Fe1 Pd3 (space group No. 139) was studied in r²SCAN, where its formation energy equals -0.15 eV/atom. In experiments on Fe1 Pd3 (Pm-3m), the formation enthalpy is -63.99 kJ/mol (high-temperature direct synthesis calorimetry).
B1 Pd2 (space group No. 166) was studied in rev-vdW-DF2, where its formation energy equals -0.19 eV/atom.
Within r²SCAN, Ba2 F34 Mg11 Sb2 Tl2 (space group No. 2) is found to have a formation energy of -3.45 eV/atom.
Within r²SCAN+U, IrVO4 (space group I41md) is found to have a formation energy of -1.74 eV/atom.
Within optB86b-vdW, Cs1 Si2 (space group No. 164) is found to have a formation energy of -0.03 eV/atom.
Bi3 I6 Te2 Tl1 (space group No. 2) was studied in r²SCAN+rVV10, where its formation energy equals -0.47 eV/atom.
Be1 Te2 Zn1 (space group No. 122) was studied in HSE06, where its formation energy equals -0.55 eV/atom.
Within r²SCAN+rVV10, Ag2 Te3 (space group No. 166) is found to have a formation energy of 0.01 eV/atom.
Within rev-vdW-DF2, diantimony trisulfide (Sb2S3) (space group No. 166) is found to have a formation energy of -0.27 eV/atom. Experimentally, Sb2S3 (amorphous) has a formation enthalpy of -35.2 kcal/mol (298 K, orange form).
Within r²SCAN+U, Fe5O6 (space group P21) is found to have a formation energy of -1.53 eV/atom.
Within r²SCAN, LiRu7Rh4 (space group P-6m2) is found to have a formation energy of -0.01 eV/atom.
Within HSE06+D3, Mo12 S26 Se24 W13 (space group No. 174) is found to have a formation energy of -0.81 eV/atom.
Within r²SCAN, Ni4 P6 S1 Si1 (space group No. 146) is found to have a formation energy of -0.44 eV/atom.
Within HSE06, divanadium pentoxide (V2O5) (space group No. 85) is found to have a formation energy of -2.36 eV/atom. In experiments on V2O5 (orthorhombic, Pmmn), the formation enthalpy is -1551 kJ/mol, or -2.296 eV/atom (298 K).
C8 Hf11 Zr4 (space group No. 156) was studied in r²SCAN, where its formation energy equals -0.77 eV/atom.
Within r²SCAN+U, Fe5 O12 Ti2 W1 (space group No. 1) is found to have a formation energy of -2.15 eV/atom.
B6 Co20 Si3 (space group No. 225) was studied in r²SCAN, where its formation energy equals -0.18 eV/atom.
WC-type zirconium monosulfide (space group No. 187) was studied in r²SCAN+rVV10, where its formation energy equals -1.91 eV/atom.
Fe3 Ni1 (space group No. 123) was studied in r²SCAN, where its formation energy equals -0.02 eV/atom.
Ba1 F6 Te1 (space group No. 8) was studied in r²SCAN+rVV10, where its formation energy equals -3.04 eV/atom.
Within r²SCAN, B2 Nb1 Ta2 (space group No. 127) is found to have a formation energy of -0.73 eV/atom.
Within r²SCAN, Mg4 N1 O5 Ti2 (space group No. 164) is found to have a formation energy of -2.76 eV/atom.
BaBi7O (space group P-3m1) was studied in r²SCAN, where its formation energy equals -0.57 eV/atom.
Within r²SCAN, Pt3B2S6 (space group P6/m) is found to have a formation energy of -0.37 eV/atom.